First-principles data

Crystal & Space group & System & Functional & Remark & Result & measured \\
\hline
BiCuSeO(100) surface & P4/nmm, No. 129 & 3.9 Å thick & vdW-DF-cx & doubtful: it includes the strain energy of another functional's geometry & surface energy 0.78 J/m2 & - \\
MgZnSe2 & R3m & (11-20) surface, 6.1 Å film & PBEsol & - & electron affinity 3.56 eV & - \\
Pd$_2$Ga(010) surface & Pnma, No. 62 & 6.2 Å thick & PBE & - & work function 4.65 eV & - \\
vysotskite (PdS) & - & - & r²SCAN & - & lattice constant a 6.473 Å; lattice constant c 6.634 Å & a = 6.429, c = 6.608 Å (diffraction) \\
α-quartz SiO$_2$ & - & - & PW91 & doubtful: it includes the strain energy of another functional's geometry & energy of formation -2.75 eV/atom & formation enthalpy -910.86 kJ/mol (trigonal, 298 K) \\
icosahedral boron arsenide (B$_6$As) & - & selenium-on-arsenic substitution, 1 out of 4 & PBEsol & - & lattice constant a 6.122 Å; lattice constant c 11.96 Å; mean distance from the doped site to its 3 nearest neighbours 1.997 Å; change in volume per atom 0.548 % & - \\
Ta$_2$WTiSi$_4$ & Pmm2, No. 25 & neutral tantalum-site vacancy (next to 6 Si, 2 Ta and 4 W), 32 atoms per supercell & r²SCAN+rVV10 & - & density of states within about 0.4 eV of the Fermi level 0.499 states/eV per atom & - \\
WVS2Se2 & P3m1 & neutral W vacancy, 24-atom cell & PBE+D3(BJ) & - & density of states within about 0.4 eV of the Fermi level 0.558 states/eV per atom; spin polarisation near the Fermi level -7.94 %; net spin moment of the cell 2.827 μB; largest spin moment on one atom 0.602 μB & - \\